PdK2Se10 (space group Pbam), at the r2SCAN+rVV10 geometry; CAM-B3LYP; computed band gap 4.27 eV
titanic chloride (TiCl4) (space group P21/c); HSE06+D3; lattice constant a 9.587 Å; lattice constant b 6.427 Å; lattice constant c 9.595 Å; cell angle β 102.05 degrees
KInS2 (space group C2/c), on the r2SCAN+rVV10 structure; PBEsol-1/2; computed least direct gap 3.39 eV
Hg3Se2Br2 (space group C2/m); r2SCAN-L; formation energy -0.41 eV/atom
α-tantalum metal; DFT (r2SCAN); longitudinal speed of sound 4.16 km/s; transverse speed of sound 1.95 km/s; Debye temperature 249 K [measured: longitudinal speed of sound = 4.14 km/s, transverse speed of sound = 2 km/s (293 K), Debye temperature = 240 K (bcc)]
Ca3Al2Si3O12 (space group Ia-3d); hybrid DFT (HSE06); formation energy -3.15 eV/atom [measured: formation enthalpy = -6646.2 kJ/mol (grossular, 298 K)]
lanthanum tetraboride (LaB4) (space group P4/mbm); PET-OMATPES (a learned potential that was trained on r2SCAN), at its own relaxed structure and not DFT's; formation energy -0.64 eV/atom
AlMnCu2 Heusler alloy (space group Fm-3m); r2SCAN+D4; spin moment of Mn 3.70 μB [measured: ordered moment = 3.7 μB (for Mn, 77 K, neutron diffraction)]